Calculated properties

* Sn2TiS4Se2 (P-3m1, #164): HSEsol theoretical bandgap 0.91 eV
* rutile stannic oxide, -3% uniaxial strain parallel to [001]: HSE06@PBE theoretical bandgap 2.93 eV [experiment: unstrained SnO2 (rutile, P42/mnm): band gap 3.8 eV (powder, UV-vis-NIR diffuse reflectance)]
* VGaPb2O6 (P4/mmm, #123): PET-MAD-S 1.6 (machine-learned potential) V/N 11.7 Å³ per atom
* RuIrO4 (P21/c), -4.5% biaxial strain in the (001) plane: PBEsol theoretical bandgap 0.00 eV
* B1 vanadium monocarbide: PBE length of lattice vector a 4.158 Å, mass density 5.818 g/cm³, average nearest-neighbour interatomic distance 2.079 Å [experiment: a = 4.18 Å (NaCl type), density 5.83 g/cm³ (fcc, from lattice parameter)]
* BiFe2AlO6 (R3), -1.5% biaxial strain in the (0001) plane: PBE V/N 11.1 Å³ per atom
* TiSnO3, atomically thin sheet, cell parameters taken from SnHfO3: WC valence band maximum below the vacuum level 5.19 eV
* hexagonal cadmium(II) telluride (P63mc, #186), (0001) biaxial strain, ε = +1.6%: PBE (remark: without LO-TO splitting) highest phonon wavenumber at q = 0 (without LO–TO splitting) 137 1/cm [experiment: unstrained CdTe (F-43m): highest zone-centre phonon 141 cm⁻¹ (Raman scattering)]
* IrTiO4 (Cmmm, #65), +2% uniaxial strain parallel to [001]: PBEsol (remark: without LO-TO splitting) highest phonon wavenumber at q = 0 (without LO–TO splitting) 765 1/cm
* VTiO4 (Cmmm, #65): SCAN DOS within ~0.2 eV of EF 0.445 states/eV per atom, spin polarization near EF 100 %, maximum atom-resolved spin moment 0.988 Bohr magnetons
* Ti2ScYO7 (C2, #5): SevenNet-l3i5 (machine-learned potential) V/N 14.2 Å³ per atom
* NbHfCN (P3m1, #156): PET-OMAD-S (machine-learned potential) VRH shear modulus G 146.7 GPa, E_VRH 371.4 GPa, C11 486.0 GPa, C12 175.2 GPa, C13 132.3 GPa, C33 529.4 GPa
* NbMnSe4 (P-6m2, #187): rev-vdW-DF2 theoretical bandgap 0.00 eV
* Ni2PtCoSi4 (Pm, #6), +2% uniaxial strain parallel to [001]: optB88-vdW DOS within ~0.2 eV of EF 0.282 states/eV per atom
* rhombohedral lanthanum orthoferrite (R-3c, #167): PBE orientationally averaged effective hole mass (harmonic average) 0.610 mₑ, maximum atom-resolved spin moment 3.721 Bohr magnetons [experiment: LaFeO3 (orthorhombic perovskite, Pnma): ordered moment 4.6 μB (for Fe)]
* titania (Fd-3m, #227), (001) biaxial strain, ε = -1.2%: GFN1-xTB (tight binding) theoretical lowest direct band-gap energy E_dir 3.167 eV [experiment: unstrained TiO2 (anatase, I41/amd): smallest direct gap 3.98 eV (experiment quoted from earlier work)]
* Cd2Cs2I3Br3 (R-3m, #166): PBEsol (remark: without LO-TO splitting) highest phonon wavenumber at q = 0 (without LO–TO splitting) 155 1/cm
* manganese monoxide (R-3m, #166): PBEsol maximum atom-resolved spin moment 3.977 Bohr magnetons [experiment: ordered moment 4.7 μB (NaCl type, rhombohedrally distorted, for Mn)]
* ZrHfS3Se (P3m1, #156), +2% uniaxial strain parallel to [0001]: PBE+D3(BJ) CBM effective mass 0.49 mₑ
* SnZnTi2 (Pmmm, #47), P = 3 GPa: PET-OMat-S (machine-learned potential) V/N 17.0 Å³ per atom
* Ta4VC5 (C2/m), at 9 GPa: PBE V/N 10.6 Å³ per atom
* Al4Se3S (P3m1, #156): GW (G0W0@PBEsol) theoretical lowest direct band-gap energy E_dir 3.285 eV
* B2 rubidium iodide, (001) biaxial strain, ε = +2%: r2SCAN (remark: without LO-TO splitting) highest phonon wavenumber at q = 0 (without LO–TO splitting) 57 1/cm [experiment: RbI (Fm-3m): highest zone-centre phonon 76 cm⁻¹ (film, far-infrared transmission)]
* Sn2La3N3O4 (Immm, #71): MACE-MPA-0 (machine-learned potential) V/N 14.8 Å³ per atom
* rock-salt NaCl (Fm-3m): r2SCAN length of lattice vector a 5.586 Å, mass density 2.227 g/cm³, average nearest-neighbour interatomic distance 2.793 Å [experiment: a = 5.63 Å (NaCl type, 298 K), density 2.16 g/cm³ (halite, 298 K)]
* In3P2As (P3m1, #156): PBEsol C33 116.1 GPa, C44 26.12 GPa, Poisson's ratio from the Hill-averaged bulk and shear moduli 0.293, Vickers hardness (empirical model) 4.517 GPa, longitudinal sound velocity vl (polycrystalline) 4.533 km/s, vt (polycrystal) 2.452 km/s
* Al2Ni7Ge2 (P-6m2, #187): PBEsol V/N 11.9 Å³ per atom
* Bi8Se3S (P3m1, #156), +0.8% uniaxial strain parallel to [0001]: GFN1-xTB (tight binding) (remark: doubtful: it relaxed to a cell whose proportions differ from the given one's by over 8%) V/N 27.9 Å³ per atom
* Ga3Co (P42/mnm, #136): PBEsol DOS within ~0.4 eV of EF 0.348 states/eV per atom
* HgZnS2 (P3m1): LDA (VWN) theoretical lowest direct band-gap energy E_dir 0.268 eV
* NbCrCSi (R3m, #160), (0001) biaxial strain, ε = -1.6%: PBEsol out-of-plane strain ε⊥ for the (0001) orientation 1.385 %
* TiSnSr2O6 (I4/m, #87), under biaxial strain of -1.5% in the (100) plane, other dimensions fixed: PBEsol (remark: without LO-TO splitting) highest phonon wavenumber at q = 0 (without LO–TO splitting) 823 1/cm